Calculated properties

## Ru6MnV5 (Cmmm, No. 65)
PBEsol+DMFT results
remark: not the ground state
largest long-lived d-shell local moment in the paramagnetic state: 3.541 μ_B
maximum short-time (τ = 0) d-shell moment: 3.712 μ_B

## AlB2-type zirconium diboride, Br replacing B (Br(B)), site fraction 1/16
mBEEF results
near-Fermi-level density of states (DOS, window half-width ≈ 0.4 eV): 0.230 states/eV per atom

## GaPd7Ca2P3 (I-4m2, No. 119), neutral Ca-on-Pd antisite (Ca(Pd)) (site 3 of 4), supercell size: 26 atoms, reference: pure elements
WC results
remark: doubtful: it includes the strain energy of another functional's geometry
defect formation enthalpy ΔHf: 0.36 eV

## Ru3TaTi2(100) surface (Cmmm, No. 65), thickness t = 8.7 Å
CHGNet 0.3.0 (machine-learned potential) results
surface energy γ: 1.00 J m-2

## V2Al3 (P4/m), Cd substituting for Al (next to 6 Al and 6 V), 1 in 18
mBEEF results
remark: doubtful: it includes the strain energy of another functional's geometry
ΔE_sub: 1.04 eV

## manganese antimonate (MnSb2O6) (P-31m, No. 162)
DFT-r2SCAN results
calculated band-gap energy: 0.96 eV
experiment: MnSb2O6 (P321): band gap = 1.78 eV (nanostructure, photoacoustic spectroscopy)

## Pt2Ru2Mo2WTa (Cmmm, No. 65)
DFT-r2SCAN results
V/N: 15.1 Å³/atom

## AgPt6W (P4/mmm, No. 123)
DFT-r2SCAN results
near-Fermi-level density of states (DOS, window half-width ≈ 0.4 eV): 0.652 states/eV per atom

## Ni3Pd3Co (Imm2, No. 44)
DFT-PBEsol results
V/N: 12.4 Å³/atom

## BiAu (P63/mmc, No. 194)
DFT-r2SCAN results
formation energy from the elements: -0.02 eV per atom

## Pt5Rh (Cmmm, No. 65)
DFT-r2SCAN results
formation energy from the elements: -0.01 eV per atom

## FeFr3F6 (Fm-3m, No. 225)
DFT-PBEsol results
magnetic moment per atom: 0.50 μB per atom